According to PET-OMAD-S (machine-learned potential), ordered Hf0.25Ti0.75O2 (Immm, No. 71) (-0.75% uniaxial strain along [010]) has a volume of 10.8 Å³ per atom. At the PBE+D3(BJ) level, ordered SnS1.5Se0.5 (P3m1, No. 156) shows a volume of 23.3 Å³ per atom. At the PET-OMAD-S+D3(BJ) (machine-learned potential) level, indium sesquioxide (In2O3) (C2/m, No. 12) (-2% biaxial strain in the (100) plane) shows a volume of 12.7 Å³ per atom. Experimentally, unstrained In2O3 (R-3c) has a volume of 12.61 Å³/atom (diffraction). At the PET-OMat-S (machine-learned potential) level, MnCoP (P-62m) (+2.4% biaxial strain in the (0001) plane) shows a volume of 11.6 Å³ per atom. In experiments on unstrained MnCoP (Pnma), the volume is 11.64 Å³/atom (diffraction). At the PET-OMat-S (machine-learned potential) level, PbZnSSe (Pmm2) shows a volume of 29.2 Å³ per atom. At the GGA-PBEsol level, Al6Zn3Nb4Si3 (Pmm2, No. 25) shows a volume of 15.0 Å³ per atom. At the GGA-PBE level, 8H-zinc(II) sulfide (P6_3mc, No. 186) shows a volume of 20.1 Å³ per atom. When it is measured, the volume is 19.71 Å³/atom (8-layer polytype, diffraction). At the GGA-PBEsol level, hexagonal lanthanum(III) oxide (-2.4% biaxial strain in the (0001) plane) shows a volume of 15.7 Å³ per atom. As measured, unstrained La2O3 (Ia-3) has a volume of 18.62 Å³/atom (diffraction). According to GGA-PBEsol, VLi2Se2 (Fmm2, No. 42) has a volume of 20.0 Å³ per atom. At the rigid-ion Morse (force field) level, Co3MgO4 (Pm, No. 6) shows a volume of 12.0 Å³ per atom. At the GGA-PBE level, Ta2LaCs2O8 (P4/mmm, No. 123) (+0.8% uniaxial strain along [100]) shows a volume of 18.3 Å³ per atom. According to GGA-PBE, Cr2YRbO6 (P4/mmm, No. 123) has a volume of 11.3 Å³ per atom. According to LDA, V2CoSe4 (C2/m, No. 12) (-1% uniaxial strain along [100]) has a volume of 15.8 Å³ per atom. According to GGA-PBEsol, Li2ZrF6 (P-31m) (-0.5% biaxial strain in the (0001) plane) has a volume of 11.0 Å³ per atom. In the lab, unstrained Li2ZrF6 (P-31m) shows a volume of 11.12 Å³/atom (diffraction). At the PBE+U level, NiTlCs2F6 (Fm-3m, No. 225) shows a volume of 18.3 Å³ per atom. At the PW91 level, gamma-SnCu3 (Fm-3m, No. 225) shows a volume of 14.7 Å³ per atom. Experiment gives SnCu3 (Cmcm) a volume of 14.29 Å³/atom (293 K, diffraction).